TlCaN (P4/nmm, no. 129) by MS-B86bl → volume per atom 19.6 Å³/atom
Mg3MoO6 (R3) by PET-OMat-S (machine-learned potential) → volume per atom 10.8 Å³/atom
Li2InGaO4 (I-4) by SCAN+rVV10 → volume per atom 11.6 Å³/atom
Ge3N4 (I-43d) by LDA → volume per atom 11.3 Å³/atom
V3Ti2C4 (C2/m, no. 12) by PBEsol → volume per atom 10.0 Å³/atom
BiGaWO6 (P312) by PET-OMat-S (machine-learned potential) → volume per atom 13.3 Å³/atom
SnNi2Au2Sb (I4mm, no. 107) by r²SCAN → volume per atom 17.6 Å³/atom
ordered Zr0.75Hf0.25Zn (P4/mmm, no. 123) by PBEsol → volume per atom 17.7 Å³/atom
In2CuAgS4 (I-42m, no. 121) by HSE06 → volume per atom 23.0 Å³/atom
LiRb3Cs2F6 (C2, no. 5) by r²SCAN → volume per atom 22.6 Å³/atom
PtNi3La4Si4 (C2, no. 5) by MACE-MPA-0 (machine-learned potential) → volume per atom 21.0 Å³/atom
Ni2AlFe3 (P3m1, no. 156) by r²SCAN → volume per atom 11.9 Å³/atom
ordered PbS0.5Se0.5 (I41/amd, no. 141), at 3 GPa by r2SCAN+rVV10 → volume per atom 26.3 Å³/atom
MnSrCs2I6 (Fm-3m, no. 225) by HSEsol → volume per atom 44.0 Å³/atom
In3ZnAg4La2 (Amm2, no. 38) by HSE12 → volume per atom 24.0 Å³/atom
Cu2HfP2 (P-3m1) by optB88-vdW → volume per atom 15.5 Å³/atom
Heusler SnPd2Hf, -1.6% biaxial strain in the (001) plane by SevenNet-l3i5 (machine-learned potential) → volume per atom 18.1 Å³/atom
SnGeSb2Se5 (R3m, no. 160) by rVV10 → volume per atom 28.1 Å³/atom
hexagonal zinc telluride (P63mc, no. 186), at 2 GPa by PBEsol → volume per atom 27.0 Å³/atom [experiment: ZnTe (P63mc) at ambient pressure: volume 27.59 Å³/atom (diffraction)]
Heusler AlRu2Nb by MS1 → volume per atom 14.5 Å³/atom [experiment: volume 14.43 Å³/atom (diffraction)]
GaTi3 (Pm-3n, no. 223) by PBEsol → volume per atom 15.6 Å³/atom [experiment: GaTi3 (P63/mmc): volume 16.54 Å³/atom (diffraction)]
VWN (P31m) by MACE-MPA-0 (machine-learned potential) → volume per atom 11.5 Å³/atom
Sn3SSe5 (P3m1, no. 156) by optB88-vdW → volume per atom 26.2 Å³/atom
Ge2SnS2Te (P3m1, no. 156) by LDA → volume per atom 22.2 Å³/atom
YLaO4 (P1, no. 1) by HSE06 → volume per atom 14.2 Å³/atom
CdRu2V (Fm-3m, no. 225), at 10 GPa by r²SCAN → volume per atom 14.1 Å³/atom
PdMoHf2 (P4/mmm, no. 123) by vdW-DF3-opt1 → volume per atom 17.7 Å³/atom
IrIn2 (I4/mcm) by HSE06 → volume per atom 20.2 Å³/atom
ordered Si0.5Ge0.5 (P4322, no. 95), -1.2% uniaxial strain along [001] by PET-OMAD-S (machine-learned potential) → volume per atom 21.2 Å³/atom
ordered In0.25Ga0.75P (P3m1, no. 156) by PET-OMat-S (machine-learned potential) → volume per atom 22.2 Å³/atom
Bi3Sc6SbTe2 (C2, no. 5) by r²SCAN → volume per atom 26.3 Å³/atom
AuNb3Ta (Cmmm, no. 65) by r²SCAN → volume per atom 17.8 Å³/atom